Computed values

| crystal | space group | system | experiment | functional | remark | computed band gap [eV] |
|---|---|---|---|---|---|---|
| HfSnTiZr | P4mm | keeping the HfTiNbSn lattice | - | r2SCAN+SOC | - | 0.0 |
| BeCd2Te3 | P3m1 | - | - | evGW0@r2SCAN | - | 2.2 |
| Ca3Sb2S4Te2 | R-3m | - | - | B1WC | - | 1.7 |
| AlAuCuZr | F-43m | keeping the ZrNiCuAl lattice | - | DFT-HSE06 | - | 0.0 |
| BeTe2Zn | Pmn21 | - | - | SG4 | - | 1.7 |
| Bi2CoO6 | P-31m | +2.4% axial strain in the [0001] direction | - | LDA+U | - | 0.0 |
| ClN3Pb | P21/m | +1.6% axial strain in the [001] direction | - | DFT (LDA) | - | 2.8 |
| calcium chromate | I41/amd | - | - | DFT-HSE06 | - | 3.6 |
| Cu2HgTiSSe3 | Cm | +1.5% shear strain between [001] and [010] | - | DFT-HSE06 | - | 1.0 |
| Mo2S4Te2W | Cm | uniaxial strain ∥ [010]: +2%, transverse dimensions constant | - | AK13 | - | 0.9 |
| In2GaAl2P5 | I-4m2 | - | - | DD-r2SCANH+SOC | - | 2.4 |
| β-indium monoselenide | - | - | band gap 1.28 eV | RS-DDH | - | 1.3 |
| LiOPSr2 | P4/mmm | keeping the LiSr2AsO lattice | - | WC | doubtful: the gap is so narrow that the bands may be crossed or inverted | 0.1 |
| Ga3MnRu4 | R-3m | keeping the MnCo4Ga3 lattice | - | DFT-r2SCAN | - | 0.0 |
| open-framework silicon (Si24) | - | biaxially strained by +1% in the (010) plane, cell otherwise fixed | unstrained Si (Cmcm): band gap 1.29 eV (powder, optical absorption edge) | DFT-HSE06 | - | 1.0 |
| AuMgZn | Pm | keeping the MgRhZn lattice | - | DFT-PBEsol | - | 0.0 |